SCAN gives L12 Cu3Au (space group Pm-3m) a heat of formation of -0.09 eV/atom. Experimentally, it has a formation enthalpy of -29 kJ/mol (320 K).
revPBE+D3 predicts that 1T-Cl2V has a heat of formation of -1.21 eV/atom. Experiment gives it a formation enthalpy of -452 kJ/mol (298 K).